{"compound": "Sn2ScCuO6", "space_group": "Amm2, no. 38", "method": "r²SCAN", "density [g/cm³]": 5.615, "mean distance to the nearest neighbour [Å]": 2.007, "lattice constant a [Å]": 8.033, "lattice constant b [Å]": 5.539, "lattice constant c [Å]": 5.875, "mean distance from the Sc site to its 5 nearest neighbours [Å]": 2.182}
{"compound": "FeGeSi", "space_group": "Ima2", "system": "spins alternating (100) planes", "method": "PBEsol", "density [g/cm³]": 6.787, "mean distance to the nearest neighbour [Å]": 2.414}
{"compound": "ScMg4Ca", "space_group": "P-6m2, no. 187", "method": "PBE", "density [g/cm³]": 1.963, "mean distance to the nearest neighbour [Å]": 3.128, "lattice constant a [Å]": 6.050, "lattice constant c [Å]": 9.725, "mean distance from the Sc site to its 16 nearest neighbours [Å]": 3.555}
{"compound": "TiHfLaLiO6", "space_group": "F-43m, no. 216", "method": "r²SCAN", "density [g/cm³]": 6.234, "mean distance to the nearest neighbour [Å]": 2.118, "lattice constant a [Å]": 7.931, "mean distance from the Li site to its 12 nearest neighbours [Å]": 2.804}
{"compound": "hafnium titanate", "space_group": "R-3m, no. 166", "method": "PBEsol", "density [g/cm³]": 8.118, "mean distance to the nearest neighbour [Å]": 2.088, "lattice constant a [Å]": 3.500, "lattice constant c [Å]": 16.80, "mean distance from the Ti site to its 8 nearest neighbours [Å]": 2.098, "observed": "HfTiO4 (Pbcn): density 7.21 g/cm³"}
{"compound": "CdNi2O4", "space_group": "Fd-3m", "system": "+0.75% biaxial strain in the (110) plane", "method": "PBEsol", "density [g/cm³]": 6.438, "mean distance to the nearest neighbour [Å]": 1.977, "shortest distance from O to its first shell of neighbours [Å]": 1.946, "longest distance from O to its first shell of neighbours [Å]": 2.144, "strain normal to the (110) plane [%]": -0.895}
{"compound": "trivanadium tetrasulfide", "space_group": "C2/m, no. 12", "method": "PBEsol", "density [g/cm³]": 4.513, "mean distance to the nearest neighbour [Å]": 2.332, "lattice constant a [Å]": 12.37, "lattice constant b [Å]": 3.189, "lattice constant c [Å]": 5.794, "β of the conventional cell [°]": 115.2, "observed": "a = 12.638, b = 3.294, c = 5.878 Å (single crystal, single-crystal X-ray diffraction, on the paper's own axes)"}
{"compound": "Ag", "space_group": "Fm-3m", "method": "LDA", "density [g/cm³]": 11.18, "mean distance to the nearest neighbour [Å]": 2.830, "lattice constant a [Å]": 4.002, "mean distance from the Ag site to its 12 nearest neighbours [Å]": 2.830, "observed": "density 10.5 g/cm³ (bulk), a = 4.08 Å (photographic X-ray diffraction)"}